Crystal; Space group; System; Theory; Remark; Result; experiment
PdS₂; No. 58; +3.6% biaxial strain parallel to (100); SevenNet-l3i5 (machine-learned potential); -; volume per atom 18.6 Å3/atom; unstrained PdS2 (Pbca): volume 18.99 Å³/atom (diffraction)
Al2TiO5; Pnnm; on the lattice of Al2SiO5; GGA-PBEsol; -; hole effective mass (harmonic mean over directions) 2.621 m_e; -
Mn₃P; No. 63; under uniaxial strain of -0.8% in the [010] direction; GGA-PBEsol; -; "length of lattice vector a 3.461 Å; b 14.71 Å; unit-cell parameter c 3.461 Å; density 7.381 g/cm3; average nearest-neighbour interatomic distance 2.252 Å; shortest Mn–neighbor distance in the first coordination shell 2.205 Å"; unstrained Mn3P (I-4): density 6.7 g/cm³
MgPb₂SnS₄; No. 12; -; GGA-PBEsol; -; "length of lattice vector a 13.43 Å; b 4.013 Å; unit-cell parameter c 7.009 Å; density 6.130 g/cm3; average nearest-neighbour interatomic distance 2.735 Å; angle β between the conventional lattice vectors a and c 100.4 deg"; -
Sr₃Zn₂P₄; No. 12; -; GGA-PBEsol; -; frequency of the lowest Γ-point optical mode (negative values denote imaginary frequencies) 90.72 cm⁻¹; -
AlB2-type ZrB₂; -; under uniaxial strain of -2% in the [11̄00] direction; SOGGA; -; "density of states N(E) averaged over approximately EF ± 0.2 eV 0.102 states/eV per atom; elastic strain energy 7.335 meV atom⁻¹; uniaxial stress (+ tensile, − compressive) -11.78 GPa"; -
rhombohedral Al4C3; R-3m; +2.25% shear strain between [0001] and [11-20]; HSE; doubtful; me* 0.35 m_e; -
Sc4GeSe3; P2/c; -3% biaxial strain in the (001) plane; r²SCAN; -; "length of lattice vector a 6.537 Å; b 7.539 Å; unit-cell parameter c 6.847 Å; density 5.079 g/cm3; average nearest-neighbour interatomic distance 2.664 Å; shortest Sc–neighbor distance in the first coordination shell 2.629 Å"; -
Zr₄Co₄AlGa; No. 12; -; GGA-PBEsol; -; volume per atom 15.4 Å3/atom; -
La₂NiGa₄Ge₂; No. 139; -; vdW-DF2; -; formation energy per atom -0.47 eV/atom; -
KBaAs; No. 189; -; MS2; -; me* 0.24 m_e; -
PbFCl-type LaSF; -; -; HSE; -; "computed minimum direct band gap 2.320 eV; median optical transition energy E_med 7.447 eV"; band gap 2.71 eV (powder, diffuse reflectance)